Computed values

Calculations on GaAl2PAs2 (P3m1) (-0.75% uniaxial strain along [0001]) with HSE06@PBE yield a calculated E_g (direct) of 2.060 eV. With GGA-PBE, we obtain for theta-Al₂O₃ (-0.5% uniaxial strain along [010]) a unit cell dimension a of 11.96 Å, a b of 2.926 Å, a length of lattice vector c of 5.670 Å, a theoretical density of 3.517 g/cm^3, a mean nearest-neighbor separation of 1.801 Å and a minimum first-shell coordination distance d_min of Al of 1.768 Å. When Al2O3 (C2/m) is measured, a = 11.86, c = 5.63 Å (powder, X-ray diffraction, on the paper's own axes). When unstrained Al2O3 (θ, C2/m) is measured, the density is 3.56 g/cm³ (293 K). Calculations on SrCeCuO₄ (I4mm, tetragonal) (at 15 GPa) with SevenNet-0 (machine-learned potential) yield a cell volume per atom of 12 Å³/atom. Calculations on Sn₃N₄ (P31c, trigonal) with SevenNet-l3i5 (machine-learned potential) yield a wavenumber of the lowest-lying optical phonon at the Brillouin zone centre (negative if imaginary) of 64.05 cm⁻¹. With GGA-PBE, we obtain for Ga₂AlSb₃ (Imm2, orthorhombic) a hole eff. mass (directional harmonic avg.) of 0.081 m₀. With r²SCAN, we obtain for YZnFeO₄ (R3m, rhombohedral) a magnetic moment per atom of 0.7 μB/atom. With GGA-PBEsol, we obtain for ordered PtNiGe₀.₅Si₀.₅ (Cm, monoclinic) a theoretical density of 11.96 g/cm^3, a mean nearest-neighbor separation of 2.364 Å, a unit cell dimension a of 7.049 Å, a b of 3.892 Å, a length of lattice vector c of 12.32 Å and a β (conventional cell) of 92.13 deg. With LAK, we obtain for ZrNb₂MoN₄ (Cm, monoclinic) an electronic density of states near the Fermi level (within about 0.2 eV) of 0.233 states/eV per atom. With WC, we obtain for an atomically thin sheet of TaAsCl (+3.2% uniaxial strain along a shortest lattice vector) a calculated band gap E_g of 0.0 eV. Calculations on Ni3B (Pnma) (+2.4% uniaxial strain along [010]) with LDA yield an electronic density of states near the Fermi level (within about 0.4 eV) of 0.872 states/eV per atom. With SCAN, we obtain for HfN (P6₃/mmc, hexagonal) a cell volume per atom of 11 Å³/atom. Measurements on HfN (Fm-3m) find a volume of 11.53 Å³/atom (diffraction). With GGA-PBE, we obtain for Zr₃WGe₃Si₅ (P2, monoclinic) an electronic density of states near the Fermi level (within about 0.4 eV) of 0.288 states/eV per atom.